Task: estimate the SCAN result for the tin cadmium oxide Sn2CdO3 in No. 31.
Answer: theoretical band gap 1.0 eV

Task: estimate the PET-OMAD-S (machine-learned potential) result for ScSn2N3 in P-3m1.
Answer: volume 13 A^3/atom

Q: What does hybrid DFT (HSE06) give for Tl2GeClBr3 in No. 71?
A: The theoretical minimum direct band gap is 1.576 eV and the median photon energy of the optical transitions is 5.467 eV.

Task: estimate the DFT (LDA) result for CaO2 in I4/mmm.
Answer: volume 11 A^3/atom

Q: What does hybrid DFT (HSE06) give for the indium sulfide In6S7 in No. 11 ((010) biaxial strain, ε∥ = -2.25%, ε⊥ = 0)?
A: The theoretical minimum direct band gap is 0.559 eV.
In experiments on unstrained In6S7 (P21/m), the band gap is 0.75 eV (intrinsic dark conductivity).

Task: estimate the MACE-MPA-0 (machine-learned potential) result for the magnesium hafnium nitride MgHf4N5 in No. 87 (uniaxially strained by +1.5% along [001], zero transverse strain).
Answer: strain energy per atom 3.308 meV per atom and uniaxial stress (tension positive) 6.056 GPa

Task: estimate the GAM result for the scandium germanide ScGe2 in No. 63 (remark: doubtful: it relaxed to a cell whose proportions differ from the given one's by over 8%).
Answer: E_f -0.4 eV atom⁻¹

Q: What does DFT (r2SCAN) give for Pt2NiPdS8 in P-1?
A: The N(E) within ~0.4 eV of EF is 0.240 states/eV per atom.

Task: estimate the DFT (PBEsol) result for Na3SbCo2O6 in C2/m (spins 120° spiral).
Answer: theoretical band gap 0.0 eV

Task: estimate the WC result for SrCuO2 in Cmcm (-3.6% uniaxial strain along [001], other dimensions held).
Answer: N(E) within ~0.2 eV of EF 0.169 states/eV per atom, strain energy per atom 15.19 meV per atom and uniaxial stress (tension positive) -10.13 GPa

Task: estimate the hybrid DFT (HSE06) result for cubic antiperovskite Ca3GeO (+1% (001) biaxial strain).
Answer: theoretical band gap 0.5 eV
As measured, unstrained Ca3GeO (Imma) has a band gap of 0.8 eV (powder, diffuse reflectance).

Q: What does DFT (PBEsol) give for CaMg2CdTe3Se in P1?
A: The E_f is -0.9 eV atom⁻¹.